## V2O3 in Ia-3
DFT (PBEsol) results
D_calc: 4.976 g/cm3
average nearest-neighbor distance ⟨d_NN⟩: 1.950 Å
cell length a: 9.284 Å
average distance from the V site to its 6 nearest neighbors: 2.003 Å
experiment: a = 9.394 Å (cubic bixbyite, 298 K, X-ray powder diffraction); V2O3 (R-3c): density = 4.87 g/cm³ (293 K)

## WSiC₂ in P3m1, P3m1 ordering, 38% unlike pairs
r2SCAN meta-GGA results
D_calc: 8.457 g/cm3
average nearest-neighbor distance ⟨d_NN⟩: 1.928 Å
cell length a: 3.098 Å
lattice parameter c: 22.30 Å

## TiTaNbN3 in C2/c
r2SCAN meta-GGA results
D_calc: 9.727 g/cm3
average nearest-neighbor distance ⟨d_NN⟩: 2.129 Å
cell length a: 5.355 Å
lattice constant b: 9.209 Å
lattice parameter c: 5.323 Å
β (conventional cell): 108.9 °

## potassium hexafluoropalladate(IV) in Fm3̄m
DFT (PBEsol) results
D_calc: 3.541 g/cm3
average nearest-neighbor distance ⟨d_NN⟩: 2.144 Å
cell length a: 8.243 Å
average distance from the K site to its 12 nearest neighbors: 2.918 Å

## Mo₂Ir in Fm3̄m
DFT (PBEsol) results
D_calc: 12.03 g/cm3
average nearest-neighbor distance ⟨d_NN⟩: 2.583 Å
cell length a: 5.964 Å
average distance from the Ir site to its 8 nearest neighbors: 2.583 Å

## ordered Sn₀.₂₅Ge₀.₇₅O in Pm
rev-vdW-DF2 results
D_calc: 4.970 g/cm3
average nearest-neighbor distance ⟨d_NN⟩: 1.959 Å
cell length a: 4.631 Å
lattice constant b: 3.147 Å
lattice parameter c: 9.185 Å
β (conventional cell): 90.70 °

## L12 TaCo₃ in Pm3̄m
DFT (PBEsol) results
D_calc: 12.87 g/cm3
average nearest-neighbor distance ⟨d_NN⟩: 2.537 Å
cell length a: 3.588 Å
average distance from the Ta site to its 12 nearest neighbors: 2.537 Å
experiment: density = 12.25 g/cm³ (α, Cu3Au type, X-ray density, metastable phase, X-ray diffraction), a = 3.647 Å (α, Cu3Au type, metastable phase, X-ray diffraction)

## TaNb₂HfC₃ in R3m
DFT (PBE) results
D_calc: 10.71 g/cm3
average nearest-neighbor distance ⟨d_NN⟩: 2.221 Å
cell length a: 3.171 Å
lattice parameter c: 31.06 Å
average distance from the Hf site to its 3 nearest neighbors: 2.264 Å